Simulation summary

When LuZnFeO4 (R3m) is calculated with PET-OMat-S (machine-learned potential), the volume is 12 Å³/atom. We ran CHGNet 0.3.0 (machine-learned potential) on theta-TaN (P-6m2) (-0.5% biaxial strain in the (0001) plane) and found that its volume is 11 Å³/atom. In the lab, unstrained TaN (P-6m2) shows a volume of 10.78 Å³/atom (diffraction). We ran PBEsol on NiPt (P-6m2) (+3.6% uniaxial strain along [0001], other dimensions held) (remark: doubtful) and found that its energy relative to the unstrained cell is 17.34 meV/atom. We ran LDA on La2ScRuO6 (Fm-3m, #225) and found that its density of states within about 0.2 eV of the Fermi level is 0.456 states/eV per atom and its largest spin moment on one atom is 0.002 μB. We ran PBE on MnCoAs (P4/nmm, #129) and found that its largest spin moment on one atom is 2.714 μB. When WReS4 (Cm, #8) (biaxially strained by +3% in the (100) plane) is calculated with r2SCAN+D3(BJ) (remark: doubtful: the average over energy may be far from the value at the Fermi level itself, and can even change the other way), the density of states within about 0.2 eV of the Fermi level is 0.421 states/eV per atom. When SnSi5C4Ge2 (P3m1, #156) (biaxially strained by +1.5% in the (10-10) plane) is calculated with PBE, the volume is 15 Å³/atom. When AuAlS2 (R3m, #160) is calculated with PBE, the volume is 23 Å³/atom. We ran PBEsol on ordered Cd0.25Zn0.75O (Pm, #6) (uniaxial strain ε = -1% along [010]) and found that its energy relative to the unstrained cell is 0.449 meV/atom and its uniaxial stress, positive in tension is -0.983 GPa. When ordered Ge0.25Si0.75O2 (P3, #143) (biaxially strained by +1.2% in the (0001) plane) is calculated with PET-OMAD-S (machine-learned potential), the volume is 17 Å³/atom. We ran PBEsol on Sr4RuIrO8 (C2/m, #12) (biaxially strained by -1% in the (010) plane) and found that its longest distance from Ru to its first shell of neighbours is 2.040 Å and its strain normal to the (010) plane is 0.917 %. When SnWO5 (Pmn21) is calculated with HSE06@PBE, the theoretical smallest direct gap is 2.932 eV.